DFT results

Experimentally, Ba2BiTaO6 (R-3) has a band gap of 3.2 eV (film, 40 nm, optical absorption).
Task: estimate the PBEsol result for rhombohedral double perovskite Ba$_2$BiTaO$_6$.
Answer: calculated bandgap energy 2.55 eV

Task: estimate the HSE06@PBE result for HfZr3Se8 (space group Pm).
Answer: calculated direct band gap 1.458 eV

Q: What does rev-vdW-DF2 give for LaPt$_4$In (space group F-43m)?
A: The near-Fermi-level density of states (DOS, window half-width ≈ 0.2 eV) is 0.464 states/eV per atom.

In experiments on unstrained HgIn (R-3m), the volume is 24.25 Å³/atom (diffraction).
Q: What does PBE give for HgIn (space group R-3m) (under biaxial strain of -0.75% in the (0001) plane)?
A: The mean atomic volume is 27.1 Å3/atom.

Task: estimate the revTPSS result for Mg$_{10}$TlCd (space group C2) (remark: doubtful: it includes the strain energy of another functional's geometry).
Answer: E$_f$ -0.03 eV per atom

Task: estimate the PBE result for TaWC (space group P3m1).
Answer: E$_f$ -0.38 eV per atom

Task: estimate the r²SCAN result for SiTi$_3$Se$_8$ (space group P-4m2) (under 1 GPa).
Answer: near-Fermi-level density of states (DOS, window half-width ≈ 0.4 eV) 0.251 states/eV per atom

Q: What does MACE-MPA-0 (machine-learned potential) give for HfCrCN (space group R3m)?
A: The lowest q = 0 optical phonon frequency ν$_{opt}$ (minus sign if imaginary) is 119.9 cm^-1.

As measured, MgS (Fm-3m) has a bulk modulus of 78.9 GPa (powder, high-pressure equation of state).
Task: estimate the PBEsol result for MgS (space group F-43m).
Answer: incompressibility 58 GPa

Q: What does MACE-MPA-0 (machine-learned potential) give for pyrite IrO$_2$?
A: The incompressibility is 262 GPa.

Task: estimate the PBE+D3(BJ) result for WMoS2Se2 (space group P-6m2) (+3% biaxial strain in the (0001) plane) (remark: without LO-TO splitting).
Answer: highest optical phonon frequency at Γ 439 cm^-1

Q: What does SevenNet-0 (machine-learned potential) give for fluorite-type CoSi$_2$ (+1% axial strain in the [111] direction) (remark: without LO-TO splitting)?
A: The highest optical phonon frequency at Γ is 322 cm^-1.

Q: What does PBEsol give for Ag$_2$GeS$_3$ (space group Cc) (remark: doubtful: the gap is so narrow that the bands may be inverted)?
A: The hole effective mass m$_h$* harmonically averaged over directions is 0.224 m0.

Experiment gives unstrained Si3N4 (P31c) an optical gap of 5.6 eV (powder, diffuse reflectance edge).
Task: estimate the GFN1-xTB (tight binding) result for alpha-Si$_3$N$_4$ (under biaxial strain of +2.4% in the (0001) plane).
Answer: calculated direct band gap 4.398 eV

Q: What does LDA give for SiGe (space group Imm2)?
A: The Voigt–Reuss–Hill shear modulus is 60.81 GPa, the isotropic Young's modulus in the Voigt–Reuss–Hill (VRH) scheme is 147.5 GPa, the Poisson's ratio (Voigt–Reuss–Hill average) is 0.212, the H$_V$ (empirical estimate) is 9.183 GPa and the longitudinal sound speed in the polycrystalline material is 6.408 km s⁻¹.

Task: estimate the PBE result for Al$_2$NP (space group P3m1) (-4.5% equibiaxial strain in (0001), other strain components zero).
Answer: nearest-neighbor distance averaged over all atoms 1.991 angstrom, minimum first-shell coordination distance d$_{min}$ of Al 1.883 angstrom and longest Al–neighbour distance in the first coordination sphere 1.985 angstrom

Q: What does PBE give for CuFeZr2O6 (space group R3)?
A: The magnetic moment per atom is 0.50 Bohr magnetons per atom.

Experiment gives Ni (Fm-3m) a Debye temperature of 390 K (fcc).
Task: estimate the r²SCAN result for Ni.
Answer: θ$_D$^el 515.3 K

Experiment gives FePS3 (C2/m) an ordered moment of 4.52 μB (monoclinic layered, single crystal, for Fe, 2 K, single-crystal neutron diffraction).
Task: estimate the rev-vdW-DF2 result for FePS$_3$ (space group C2/m) (remark: not the ground state).
Answer: largest local spin magnetic moment μ$_{spin}$ 3.106 Bohr magnetons

Q: What does LDA give for ZrTiC$_2$ (space group R-3m)?
A: The near-Fermi-level density of states (DOS, window half-width ≈ 0.2 eV) is 0.155 states/eV per atom and the Fermi velocity averaged over the Fermi surface is 5.434 10⁵ m/s.

Experimentally, SrHfO3 (orthorhombic perovskite, Pnma) has a density of 7.6 g/cm³.
Q: What does r²SCAN give for SrHfO$_3$ (space group P4/mbm)?
A: The volumetric mass density is 7.656 g/cc, the nearest-neighbor distance averaged over all atoms is 2.181 angstrom, the unit-cell edge length a is 5.739 angstrom, the cell length c is 4.137 angstrom and the closest interatomic contact involving hafnium is 2.067 angstrom.

Q: What does vdW-DF give for Ir$_4$Cd (space group R-3m) (under biaxial strain of +1.5% in the (0001) plane)?
A: The mean atomic volume is 16.3 Å3/atom.

Task: estimate the HSE06@PBE result for Mg$_4$CdZnO$_6$ (space group P-3m1).
Answer: calculated bandgap energy 3.94 eV

Task: estimate the r²SCAN result for Hf2NbTa2C5 (space group Imm2) (+1.5% shear strain between [100] and [001]).
Answer: calculated bandgap energy 0.00 eV